Computed values

Measurements on La2C3N6 (C2/c) find a highest zone-centre phonon of 2029 cm⁻¹ (powder, FT-IR in KBr pellet). La$_2$C$_3$N$_6$ (R-3c, #167) was studied in DFT-r2SCAN (remark: without LO-TO splitting), where its maximum zone-center phonon frequency (no LO-TO splitting) equals 2214 cm^-1.
Y$_2$S$_3$ (R-3c, #167) was studied in DFT-r2SCAN, where its constant-volume dP/dT at room temperature calculated with the r2SCAN functional equals 1.45 MPa/K.
Within r²SCAN+rVV10, Ca2O(OH)2 (R-3m) is found to have a magnetic moment per atom of 0.00 μ_B/atom.
Experiment gives In2Ge2O7 (C2/m) a band gap of 4.43 eV. Within DFT-HSE06, In2Ge2O7 (Fd-3m) is found to have a calculated band-gap energy of 3.16 eV.
Within DFT-HSE06, AgNaAs$_2$S$_4$ (P1, #1) is found to have a calculated band-gap energy of 1.87 eV.
Within r²SCAN+rVV10, HfPtSn (F-43m) is found to have a m*$_{DOS}$,e of 1.75 m0, an electron effective mass in the lightest direction of 0.75 m0, a heaviest principal electron mass of 0.751 m0, an energy separation to the next conduction band at the CBM of 0.80 eV, a valence-band DOS effective mass of 2.52 m0 and a minimum eigenvalue of the hole effective-mass tensor of 0.639 m0.
Within PBEsol, harmonic, ThSe (Pm-3m, #221) (element: Th) is found to have a lowest non-acoustic phonon frequency at Γ using the PBEsol functional (negative values denote imaginary modes) of 142 cm^-1, a highest Γ-point phonon frequency without LO-TO splitting (PBEsol) of 142 cm^-1, a lowest cell-doubling zone-boundary phonon frequency from PBEsol (imaginary frequencies given as negative) of 72 cm^-1, a most negative phonon frequency (PBEsol, 0 if no imaginary modes) of 0 cm^-1, a maximum lattice vibrational frequency at the PBEsol level of 161 cm^-1 and a PBEsol mean phonon frequency ⟨ω⟩ of 122 cm^-1.
Ca2YO3 (C2/m) was studied in r²SCAN, for the best-conducting or the mean polarisation, where its interband onset energy (interband ε₂ = 1, best-conducting or average polarisation) equals 5.69 eV and its energy of the lowest-lying plasmon mode for the most conducting or the mean polarization equals 2.55 eV.
V$_2$ZrO$_6$F$_2$ (C2/m, #12) was studied in r²SCAN+rVV10, where its low-frequency dielectric constant equals 14.0.
Hg2Zn3(CN)4Cl2 (Cm) was studied in r²SCAN+rVV10, where its atomic volume equals 26.3 Å³ per atom.
Within r²SCAN+rVV10, Rb2AgScCl6 (Fm-3m) is found to have a formation energy per atom of -2.12 eV atom⁻¹.
Within DD-r²SCANH with spin-orbit coupling, CsSi$_4$Se$_{10}$H$_3$ (P1, #1) is found to have a DD-r2SCANH minimum direct gap minus fundamental gap of 0.03 eV.
Within DFT-r2SCAN, HfMgN$_2$ (R-3m, #166) is found to have a CBM effective mass of 0.37 m0.
RbICl$_4$ (C2/c, #15) was studied in r²SCAN+rVV10, where its magnetic moment per atom equals 0.00 μ_B/atom.
Within DFT-HSE06, HgThSbP (P3m1, #156) is found to have a calculated band-gap energy of 0.95 eV.
AuCs$_3$O (P6$_3$/mmc, #194) was studied in DFT-r2SCAN, where its clamped-ion permittivity ε$_∞$ computed with the r2SCAN functional equals 4.47.